Computed values

| crystal | space group | system | theory | remark | result | measured |
|---|---|---|---|---|---|---|
| C54 TiGe2 | Fddd, No. 70 | (100)-oriented surface, 11.2 Å thick | LDA | doubtful: it includes the strain energy of another functional's geometry | surface energy γ 1.9 J m⁻² | - |
| SnGeSe2 | Cm | - | r2SCAN | - | cell parameter a 7.576 Å; b-axis lattice constant 4.069 Å; lattice parameter c 7.064 Å; crystallographic density Dx 5.604 g/cm3; average distance from each atom to its closest neighbor 2.684 Å; average distance from Se to its 6 nearest neighbors 2.980 Å | - |
| orthorhombic Ga2AlIn3P2As4 | C222, No. 21 | - | MACE-MPA-0 (machine-learned potential) | - | longitudinal wave speed cL in a polycrystal 4.599 km/s; vt (polycrystal) 2.420 km/s; Debye temperature from elastic constants 273.4 K | - |
| GaAlAsP | I212121 | Sn substituting for As, 1 in 8 | PBE | - | cell parameter a 5.632 Å; b-axis lattice constant 5.632 Å; lattice parameter c 11.38 Å; average bond length at the dopant site (4 nearest neighbors) 2.628 Å; change in average atomic volume 1.665 % | - |
| tetragonal TiHfN2 | P4/mmm, No. 123 | (110)-oriented surface, 4.3 Å thick | r2SCAN | - | work function 2.6 eV | - |
| trigonal SiGe | P3m1, No. 156 | germanium-site antimony (next to 4 Si), 1 of 16 replaced | PBE | - | substitutional energy 0.9 eV | - |
| LaYSc2O6 | Cm | (010) surface, 3.4 Å film | LDA | - | EA 2.6 eV | - |
| rhombohedral Ga2BiYO6 | R3, No. 146 | - | PBEsol | - | theoretical Eg 2.7 eV | - |
| trigonal Ti2HfC3 | P-3m1, No. 164 | titanium-site tungsten, dopant: W, 12.5% | r2SCAN | - | electronic density of states near the Fermi level (within about 0.4 eV) 0.197 states/eV per atom | - |
| rhombohedral Ta2AgLiO6 | R3, No. 146 | tantalum-site tungsten (site 1 of 2), 1 of 8 replaced | PBEsol | - | cell parameter a 5.346 Å; lattice parameter c 13.83 Å; average bond length at the dopant site (6 nearest neighbors) 1.947 Å; change in average atomic volume -0.091 % | - |
| wurtzite HgS | - | (10-10)-oriented surface, 7.4 Å thick | PBE | - | average distance from each atom to its closest neighbor 2.506 Å; separation of the film's two opposite outermost atomic planes 5.490 Å; shortest interatomic contact 2.469 Å | - |
| cubic Al4CdZnO8 | F-43m, No. 216 | - | AM05 | - | ΔHf -2.5 eV/atom | - |
| orthorhombic ZnMg4O5 | Immm, No. 71 | (001)-oriented surface, 22.1 Å thick | PBEsol+D3(BJ) | - | VBM depth below vacuum 4.3 eV | - |
| tetragonal Ga2SbAs | P4mm, No. 99 | 2D form, thickness of 2 layers | PBE+D3(BJ) | doubtful | work function 4.9 eV | - |
| epsilon-Ti2N | - | - | rVV10 | - | electronic density of states near the Fermi level (within about 0.2 eV) 0.498 states/eV per atom | - |
| NbWTe4 | Cm | sheet, 1 layer | PBE+D3(BJ) | - | cleavage energy 0.7 J m⁻² | - |
| orthorhombic AlGa3N4 | Amm2, No. 38 | neutral vacant aluminum site, supercell of 32 atoms | HSE06 | doubtful: the moment doesn't fit the electron count, so bands are partly filled on this k-mesh | theoretical maximum bandgap in the neighbourhood of the Fermi energy 1.589 eV; theoretical occupied-unoccupied gap 0.000 eV; total spin magnetic moment of the cell 2 μB; max. atomic spin moment ms 0.555 μB | Al0.25Ga0.75N (alloy, amorphous): optical gap 4.1 eV (film, from transmission cutoff near 300 nm, UV-visible transmission) |
| triclinic NbTaY2O8 | P-1, No. 2 | - | SevenNet-0+D3(BJ) (machine-learned potential) | - | average volume per atom 13 Å3/atom | - |
| AgTe2Se | I4/mmm | - | PBE | - | electronic density of states near the Fermi level (within about 0.4 eV) 0.425 states/eV per atom; frequency of the highest optical mode at Γ in the computed cell 131.5 cm⁻¹ | - |
| 1T-HfS2 | P-3m1 | - | rev-vdW-DF2 | - | hole conductivity effective mass (directional harmonic mean) 0.645 m_e | - |
| cubic AgAl3 | Pm-3m, No. 221 | - | PBEsol | - | average volume per atom 16 Å3/atom | - |
| trigonal TaZr2C3 | P-3m1, No. 164 | (10-10)-oriented surface, 11.2 Å thick | LDA | - | electronic density of states near the Fermi level (within about 0.2 eV) 0.409 states/eV per atom | - |
| tetragonal Hf2PbCaO6 | I-42m, No. 121 | - | PBE | - | hole conductivity effective mass (directional harmonic mean) 1.422 m_e | - |
| Ti2Sn2S7Se | Cm | sheet, 2 layers | LDA | - | work function 6.4 eV | - |
| orthorhombic SiSe2 | Ibam, No. 72 | neutral selenium interstitial, supercell of 48 atoms | HSE06@PBE | - | theoretical maximum bandgap in the neighbourhood of the Fermi energy 2.334 eV; theoretical occupied-unoccupied gap 2.334 eV | undoped SiSe2 (phase not stated): band gap 2.4 eV |
| monoclinic Ga2S3 | - | - | HSE06@PBE | - | theoretical direct band gap 2.773 eV | band gap 3.05 eV (monoclinic, single crystal, 300 K, thermoreflectance) |
| Ni2Au3Al3 | P4mm | (110) surface, 9.2 Å film | PBE | doubtful | electronic density of states near the Fermi level (within about 0.2 eV) 0.440 states/eV per atom | - |
| rhombohedral Al4P2AsSb | R3m, No. 160 | (11-20)-oriented surface, 4.1 Å thick | PBEsol+D3(BJ) | - | theoretical Eg 1.9 eV | - |
| monoclinic Ge4SSeTe2 | Pm, No. 6 | 2D form, 1L nanosheet | rev-vdW-DF2 | - | cleavage energy 0.5 J m⁻² | - |
| orthorhombic WTiSi4 | F222, No. 22 | neutral vacant tungsten site, 36 atoms per supercell, pure elements as reference | r2SCAN | - | defect formation energy 2.8 eV | - |
| tetragonal In4CuLi | I422, No. 97 | - | PBE | - | B0 46 GPa | - |
| TiZrSe4 | - | 2D form | PBEsol | - | work function 5.3 eV | - |